Simulation summary

| compound | symmetry | system | functional | remark | result | experiment |
|---|---|---|---|---|---|---|
| monoclinic gallium oxide(100) surface | - | 12.1 Å slab | PBE0@PBE | - | calculated smallest direct gap 4.416 eV | bulk Ga2O3 (β, C2/m): smallest direct gap 4.9 eV (ARPES) |
| PbCdSSe(11$\bar{2}$0) surface | R3m, rhombohedral | 8.3 Å slab | r2SCAN+rVV10 | - | IP 5.46 eV | - |
| 2H-SiC | P63mc | (11-20) surface, 6.2 Å film, hydrogen-capped | DFT (r2SCAN) | - | nucleus-to-nucleus film thickness excluding hydrogen atoms 4.578 Å; shortest distance between non-H atoms 1.865 Å | - |
| ordered HfSe$_{1.5}$Te$_{0.5}$ | P3m1, trigonal | substitutional P on the Se site (site 3 of 3), substitution level 1/12 | rSCAN | - | density of states within about 0.4 eV of the Fermi energy 0.180 states/eV per atom | - |
| alpha-molybdenum diboride(10$\bar{1}$1) surface | - | 6.1 Å slab | DFT (LDA) | - | density of states within about 0.2 eV of the Fermi energy 0.399 states/eV per atom | - |
| CuAu-ordered GaAs$_{0.5}$P$_{0.5}$ | - | - | PET-OMAD-S (machine-learned potential) | - | S-wave velocity of the polycrystalline material 2.937 km/s; Θ$_D$ (elastic) 350.1 K | - |
| Ta$_6$NbRu$_5$Cu$_2$ | Pm, monoclinic | neutral Ru vacancy (site 1 of 5), relative to the pure elements, supercell of 28 atoms | PET-OMat-S (machine-learned potential) | - | formation energy E$_f$ 2.32 eV | - |
| Na3LiS4 | P-6m2 | (11-20) surface, 6.5 Å film | PET-OMAD-S (machine-learned potential) | - | surface energy γ 0.39 J/m^2 | - |
| Hf3SnS6Se2 | - | sheet | DFT (r2SCAN) | - | mixing enthalpy ΔH$_{mix}$ with respect to Sn$_2$S$_3$Se and Hf$_2$S$_3$Se in the same 2D structure 39.79 meV/atom | - |
| ordered In$_{0.5}$Ga$_{0.5}$Se$_{0.5}$Te$_{0.5}$ | Pm, monoclinic | - | DFT (LDA) | doubtful: it includes the strain energy of another functional's geometry | formation enthalpy -0.37 eV atom⁻¹ | - |
| NaLuO$_2$(001) surface | I4$_1$/amd, tetragonal | 10.1 Å slab | PW91 | - | conduction band minimum below the vacuum level 1.52 eV | - |
| zincblende gallium arsenide(110) surface | - | 6.1 Å slab | DFT-PBE | - | mean nearest-neighbour distance 2.487 Å; film thickness (nucleus to nucleus) 4.551 Å; shortest interatomic distance 2.473 Å | - |
| PtCuAl$_4$ | Cmme, orthorhombic | - | DFT-PBE | - | a-axis lattice constant 5.238 Å; b lattice parameter 8.598 Å; unit-cell edge length c 8.436 Å; density 6.408 g/cm^3; mean nearest-neighbour distance 2.599 Å; shortest interatomic distance 2.576 Å | - |
| ZrSc$_2$Ru$_3$P$_3$ | Amm2, orthorhombic | - | WC | doubtful: it includes the strain energy of another functional's geometry | formation enthalpy -1.22 eV atom⁻¹ | - |
| NaLi3Ga4S8 | P-4 | - | DFT-PBEsol | - | effective mass of electrons 0.33 mₑ | - |
| Ge2SiN4 | Cc | neutral Ge vacancy (site 2 of 2), 28-atom cell, from the pure elements | PET-OMat-S (machine-learned potential) | - | formation energy E$_f$ 7.67 eV | - |
| LiBC | P63/mmc | Ag substituting for Li, 1 in 18 | DFT-PBE | - | a-axis lattice constant 2.756 Å; unit-cell edge length c 7.202 Å; average nearest-neighbor distance at the 12-coordinate dopant site 2.483 Å; relative change in volume per atom 2.158 % | - |
| TiMoTe2Se2 | - | sheet | MS2 | - | conduction band minimum below the vacuum level 5.11 eV | - |
| Na$_2$PtO$_2$(010) surface | Immm, orthorhombic | 4.6 Å slab | rVV10 | - | conduction band minimum below the vacuum level 2.73 eV | - |
| ordered Ta$_{1.5}$Nb$_{0.5}$O$_5$ | Amm2, orthorhombic | neutral Ta vacancy (site 3 of 3), relative to the pure elements, supercell of 28 atoms | DFT-PBEsol | - | formation energy E$_f$ 18.50 eV | - |
| gamma-P3N5 | Imm2 | O substituting for N (site 3 of 3), 1 in 20 | DFT-PBEsol | - | a-axis lattice constant 2.609 Å; b lattice parameter 12.98 Å; unit-cell edge length c 4.426 Å; average nearest-neighbor distance at the 2-coordinate dopant site 1.630 Å; relative change in volume per atom 0.497 % | - |
| lanthanum | - | thin film exposing the (0001) face, thickness: approx. 9 Å | DFT-PBE | - | work function Φ 3.08 eV | - |
| MoReS$_2$Se$_2$ | Cm, monoclinic | - | PBE+D3(BJ) | - | volume per atom 18.3 Å³ per atom | - |
| V2MnCo | P4/mmm | - | MACE-MPA-0 (machine-learned potential) | - | lowest zone-center optical phonon frequency (negative if imaginary) 141.9 cm-1 | - |
| GaAl$_2$Sb$_3$(010) surface | Cm, monoclinic | 19.6 Å slab | DFT-PBEsol | - | surface energy γ 0.60 J/m^2 | - |
| rhombohedral BiAlO$_3$(11$\bar{2}$0) surface | - | 8.1 Å slab | HSE06@PBE | - | calculated bandgap 4.02 eV | - |
| ordered GaAs$_{0.75}$P$_{0.25}$ | P$\bar{4}$3m, cubic | - | DFT-PBE | - | calculated bandgap 0.48 eV | GaAs0.75P0.25 (alloy, F-43m): band gap 1.72 eV (film, photoluminescence) |
| In$_3$As$_2$Sb | P3m1, trigonal | neutral As vacancy (site 2 of 4), 36 atoms per supercell | DFT (LDA) | doubtful | total magnetic moment per cell 0.298 μ_B; maximum atom-resolved spin moment 0.052 μ_B | - |
| WMo3S8 | Pmm2 | - | optB88-vdW | - | calculated largest gap near E$_F$ 0.878 eV; calculated energy of the lowest unoccupied state relative to the highest occupied state 0.878 eV | - |
| NaLaAg2Zn2 | Cm | (010) surface, 7.0 Å film | DFT-PBEsol | - | surface energy γ 0.89 J/m^2 | - |
| WVO$_4$(100) surface | Cmmm, orthorhombic | 6.6 Å slab | DFT-PBEsol | not the ground state | magnetization M 0.20 μ_B/atom | - |
| layered lithium niobite | - | substitutional Cl on the O site, substitution level 1/16 | DFT (r2SCAN) | - | total magnetic moment per cell 0.998 μ_B; maximum atom-resolved spin moment 0.206 μ_B | - |